Computed values

Calculations on HgZn4S2Te3 (space group R3m) with GGA-PBEsol yield a formation energy from the elements of -0.4 eV per atom.

Calculations on Lu2In3Ga3N8 (space group P3m1) (in the Sc2In3Ga3N8 lattice) with HSE06 hybrid DFT yield an average nearest-neighbor distance of 2.021 Å and a mean bond length between the Lu site and its 4 nearest neighbours of 2.127 Å.

Calculations on ZrTaGa (space group Imma) with r2SCAN meta-GGA yield a density ρ of 10.08 g/cm³, an average nearest-neighbor distance of 2.822 Å, an a-axis length of 5.283 Å, a unit-cell edge length b of 5.446 Å, a c-axis length of 7.829 Å and a mean bond length between the Ga site and its 6 nearest neighbours of 2.725 Å.

Calculations on ilmenite-type MgGeO3 (space group R-3) (+1.5% (10-10) biaxial strain) with rigid-ion Morse (force field) yield a volume per atom of 10 Å³/atom. Experiment gives unstrained MgGeO3 (R-3) a volume of 9.67 Å³/atom (diffraction).

Calculations on Zn4SSeTe2 (space group Cm) (under uniaxial strain of -1.5% in the [010] direction) with HSE06 hybrid DFT yield a longest Te–neighbour distance in the first coordination sphere of 2.663 Å and a strain averaged over the two transverse directions of 0.407 %.

With SevenNet-0 (machine-learned potential), we obtain for PbRuF6 (space group R-3) a wavenumber of the lowest-lying optical phonon at the Brillouin zone centre (negative if imaginary) of 78.33 1/cm.

Calculations on Ca2Ga3Al (space group Cm) with GGA-PBEsol yield a K_0 of 55 GPa.

With PET-OMat-S (machine-learned potential), we obtain for TiPtAl2 (space group P4/mmm) (remark: without LO-TO splitting) a highest Γ-point phonon frequency of 305 1/cm.